compound & symmetry & case & method & remark & result & measured \\
\hline
C & R-3m, rhombohedral & two-dimensional crystal, 4 monolayers & rev-vdW-DF2 & doubtful & workfunction 4.4 eV & C (graphene): work function 4.5 eV (monolayer, undoped) \\
CuGaSTe & R3m, rhombohedral & (11-20)-oriented surface, 7.9 Å slab & AM05 & doubtful: it includes the strain energy of another functional's geometry & surface energy γ 0.3 J m⁻² & - \\
Sn$_{2}$CGe & Pmn2$_{1}$, orthorhombic & boron substituting for carbon (BC), substituted fraction x = 1/8 & DFT-PBEsol & - & substitutional energy -1.2 eV & - \\
Mn$_{2}$AlSb & P2$_{1}$, monoclinic & (1 0 0)-oriented surface, 4.9 Å slab & DFT-PBE & - & mean nearest-neighbor separation 2.605 Å; height difference between the highest and lowest nuclei in the film 3.907 Å; smallest interatomic separation 2.570 Å & - \\
TiOsP & P-62m, hexagonal & - & DFT-PBEsol & - & a 6.219 Å; unit-cell edge length c 3.676 Å & a = 6.285, c = 3.625 Å (powder X-ray diffraction) \\
BaAg2TiS4 & I222 & neutral Ti vacancy, 32-atom cell, from the pure elements & PET-OMat-S (machine-learned potential) & - & ΔE$_{f}$ 6.6 eV & - \\
GeSSe & P3m1, trigonal & two-dimensional crystal, number of layers: 1 & HSEsol & - & computed smallest valence-to-conduction band gap at the same k-point 1.378 eV & - \\
NbMoCr$_{2}$Al$_{2}$C$_{2}$ & P3m1, trigonal & neutral carbon-site vacancy (VC) (next to 3 Cr and 3 Mo), 32-atom simulation cell & DFT (LDA) & - & average outward relaxation of the first-neighbor shell around the defect -0.086 Å; maximum displacement of a host atom from its unrelaxed position 0.094 Å & - \\
SnGeSi$_{10}$ & Cm, monoclinic & neutral silicon-site vacancy (VSi) (site 1 of 10), supercell size: 36 atoms, reference: pure elements & DFT-PBEsol & - & ΔE$_{f}$ 2.2 eV & - \\
Fe$_{2}$Co$_{3}$PdNi$_{2}$ & Pmmm, orthorhombic & - & DFT-r2SCAN & - & density of electronic states g(E) within roughly 0.4 eV on either side of the Fermi level 0.695 states/eV per atom; spin polarization near the Fermi level -62.09 %; maximum local spin moment 3.087 μ_B & - \\
ScIn$_{3}$N$_{4}$ & Pm-3m, cubic & - & DFT-PBEsol & - & a 4.605 Å & - \\
Ga5As2Sb3 & R3m & (11-20) surface, 6.4 Å film & DFT-PBEsol & doubtful: it includes the strain energy of another functional's geometry & surface energy γ 0.6 J m⁻² & - \\
Ca2Y2CAs2 & P-6m2 & (11-20) surface, 10.4 Å film & PET-OMat-S (machine-learned potential) & - & surface energy γ 0.7 J m⁻² & - \\
TiCu & P-6m2, hexagonal & - & EAM (force field) & doubtful: it relaxed to a cell whose proportions differ from the given one's by over 8% & atomic volume 15 Å³ per atom & TiCu (P4/mmm): volume 14.08 Å³/atom (diffraction) \\
TiVC$_{2}$ & R-3m, rhombohedral & (10-10)-oriented surface, 5.2 Å slab & DFT-r2SCAN & - & density of electronic states g(E) within roughly 0.2 eV on either side of the Fermi level 0.512 states/eV per atom & - \\
WMoC & P21/c & - & PET-MAD-S 1.6 (machine-learned potential) & - & formation energy -0.1 eV atom⁻¹ & - \\